DFT results

## Al3Au3La (Pmmn), (100) surface, 8.8 Å slab
HSE results
remark: doubtful: it includes the strain energy of another functional's geometry
γ_surf: 1.17 J/m^2

## chalcopyrite copper aluminum sulfide, Ti substitutional on Cu, 1 of 8 replaced
LDA results
remark: doubtful: the moment doesn't fit the electron count, so bands are partly filled on this k-mesh
net spin magnetization integrated over the cell: 2.852 μB
largest on-site spin moment: 2.259 μB

## HfFeB4 (Cmmm), N substituting for B (site 2 of 3), 1 in 16
r²SCAN results
lattice parameter a: 6.995 Å
b: 8.925 Å
cell length c: 3.295 Å
avg. dopant–NN distance (3 neighbors): 1.535 Å
lattice volume change on a per-atom basis: 0.223 %

## Nb2Mo4IrAl (Pm), neutral Nb-on-Ir antisite, 32-atom cell, from the pure elements
SevenNet-0 (machine-learned potential) results
defect formation energy: 1.01 eV

## Pd3PtFe4 (Pmma), neutral Pd-on-Pt antisite defect, 32-atom simulation cell, with respect to the elemental phases
r²SCAN results
remark: doubtful: it includes the strain energy of another functional's geometry
defect formation energy: 0.44 eV

## chalcopyrite copper aluminum telluride, Mn substitutional on Cu, 1 of 8 replaced
r²SCAN results
computed largest Eg near the Fermi energy: 1.123 eV
computed occupied-unoccupied gap: 0.000 eV
observed: undoped CuAlTe2 (I-42d): band gap = 2.06 eV

## MnFeSn4 (I422), (100) surface, 6.5 Å film
r²SCAN results
electron work function: 4.23 eV

## HfCuInSe3 (Cmcm), Zn substitutional on In, 1 of 6 replaced
GGA-PBEsol results
remark: doubtful
energy of substitution: 1.07 eV

## BiAs3Se6 (P21/m), (010) surface, 3.8 Å slab
WC results
ionisation energy: 5.08 eV

## VZrHf2N4 (R3m), Sc substitutional on Hf (site 2 of 2), 1 of 8 replaced
MS0 results
spin polarisation of the electronic states near the Fermi level: 18.46 %
largest on-site spin moment: 1.848 μB

## Cu3LaO4 (Pm-3n), Fe substitutional on Cu, 1 of 12 replaced
r2SCAN+rVV10 results
density of electronic states g(E) within roughly 0.4 eV on either side of the Fermi level: 0.290 states/eV per atom
spin polarisation of the electronic states near the Fermi level: 42.25 %
net spin magnetization integrated over the cell: 0.260 μB
largest on-site spin moment: 2.841 μB

## orthorhombic platinum silicide (Pnma), Fe substitutional on Pt, 1 of 16 replaced
WC results
density of electronic states g(E) within roughly 0.4 eV on either side of the Fermi level: 0.262 states/eV per atom

## Zn2Rh4HfMg (P4/mmm)
r²SCAN results
lattice parameter a: 4.341 Å
cell length c: 6.155 Å

## ZnCd5S2Se4 (P31m)
r2SCAN-L results
computed Eg (direct): 1.164 eV

## lead diiodide (PbI2) (Cmc21)
r2SCAN+rVV10 results
cell volume per atom: 42.4 Å^3/atom
observed: PbI2 (R-3m): volume = 41.84 Å³/atom (diffraction)

## wurtzite-stannite CdCu2SiS4, C substitutional on S (site 2 of 3), 1 of 16 replaced
HSE results
computed largest Eg near the Fermi energy: 1.665 eV
computed occupied-unoccupied gap: 0.401 eV
observed: undoped CdCu2SiS4 (orthorhombic, Pmn21): band gap = 2.45 eV